DFT results

[PET-MAD-S 1.6+D3(BJ) (machine-learned potential)] Mg2Zn2S3Te in Pmm2, no. 25: volume = 22.9 Å³/atom
[PBE] Mg3In3Si2 in Pm, no. 6: DOS within ~0.4 eV of EF = 0.369 states/eV per atom
[r²SCAN+D3(BJ)] Bi2SeTe2, sheet, two layers, parallel, Te over Te: computed minimum direct band gap = 0.814 eV
[PBE] hexagonal Y2O3 in P-3m1, no. 164: hole effective mass mh* harmonically averaged over directions = 0.904 mₑ
[PET-OMat-S (machine-learned potential)] Ru2Co3Ni3 in P-4m2, no. 115: isotropic shear modulus μ (Hill approximation) = 93.34 GPa, Young's modulus (Voigt–Reuss–Hill average) = 237.1 GPa, elastic stiffness constant C11 = 240.0 GPa, elastic stiffness constant C12 = 129.1 GPa, elastic stiffness constant C13 = 139.8 GPa, elastic stiffness constant C33 = 252.8 GPa
[PBEsol] EuTl2 in P63/mmc, no. 194: magnetic moment per atom = 2.34 μ_B/atom
[LDA] AlFeCo2 in P4/mmm, no. 123: DOS within ~0.4 eV of EF = 0.649 states/eV per atom, spin polarization near the Fermi level = -15.62 %, largest local magnetic moment (spin contribution) = 2.583 μ_B; vs experiment: CoFe0.5Al0.5 (Pm-3m): ordered moment = 2.68 μB (film, 10 nm, for Fe, 300 K, XMCD sum rules)
[PBEsol] Pb4TeSSe2 in P21/m, no. 11, 2 + 2 superlattice: average distance from S to its 6 nearest neighbors = 2.983 angstrom, average distance from Te to its 6 nearest neighbors = 3.175 angstrom
[PBE+D3(BJ)] NbS2, sheet, two layers, turned 180°, S over Nb: workfunction = 5.34 eV
[PBEsol] Fe2TeSeS2 in Pm, no. 6, 2 + 2 superlattice: formation enthalpy = -0.45 eV per atom
[MACE-MPA-0 (machine-learned potential)] BaTaO3 in Pm-3m, no. 221: volume = 14.1 Å³/atom
[PBEsol] ZrSnS4 in Cmmm, no. 65: volume = 22.7 Å³/atom